First-principles data

HfO2: monoclinic HfO2 with 1 Ti added, and 1 Hf and 1 O removed, structure 601279 was studied in our DFT code (PBEsol), where its energy referenced to the starting point equals -0.17 eV. Within VASP (PBEsol with hybrid band edges), Ge with 35% Si, doped with 10^19.83 cm⁻³ Ga, grown at 900 °C is found to have a log10 of the p-type carrier density in 1/cm³ of 19.83 and an acceptor level measured from the valence-band edge of 0.0204 eV. orthorhombic CrSiO5 in Cmc21, no. 36 was studied in r²SCAN+rVV10, where its formation energy per atom equals -2.23 eV/atom. an orthorhombic Pr3Pt2P(010) slab in Cmmm, no. 65 was studied in the study of adsorption in HSE06 (starting from PBEsol's structures), where its HSE06 adsorption energy of CH3 equals 0.62 eV. hexagonal CsGdO2 in P63/mmc, no. 194 was studied in r²SCAN, with faces that PET-OMat relaxed and DFT didn't, where its energy of formation for a particle size of 5 nm, from surface slabs optimised solely by an ML potential equals -2.756 eV/atom. Within HSE06, orthorhombic ThZrIr2Sb2 in Pmn21, no. 31 is found to have a calculated bandgap of 1.62 eV. tetragonal AuZr5N3 in P4/mmm, no. 123 was studied in PBE, where its magnetic moment equals 0.00 Bohr magnetons per atom. CsErS2 in R-3m was studied in HSE06 (remark: 4f levels left out), where its calculated bandgap equals 3.00 eV. Within r²SCAN, tetragonal Mo3Ge4Si2 in I4/mmm, no. 139 is found to have a cohesive energy (E_coh) of 4.85 eV/atom and a DOS(E_F) of 0.079 per eV per atom. a 4H-SiC crystal grown in hydrogen (10^−1 bar, 2100 °C, anion share 0.9) with Al incorporated at 10^20.48 cm⁻³ was studied in our DFT code (r²SCAN) (remark: hydrogen from H2 or its compound with the anion, whichever gives it the lower chemical potential), where its log10 of the p-type carrier density in 1/cm³ equals 20.48, its decimal logarithm of the compensation charge density in cm⁻³ equals 16.75 and its chemical potential excess over saturation equals -0.0679 eV. Within r²SCAN+U, monoclinic BiMn2O6 in C2/m, no. 12 is found to have a ρ of 6.57 g/cc, an E_compound − E_competing phases of 65 meV per atom and a DOS(E_F) of 0.12 per eV per atom. Na3Ca2TaO6 in Fddd was studied in r²SCAN+rVV10, where its volume per atom equals 12.5 A^3/atom. Experimentally, it has a volume of 12.81 Å³/atom (298 K, diffraction).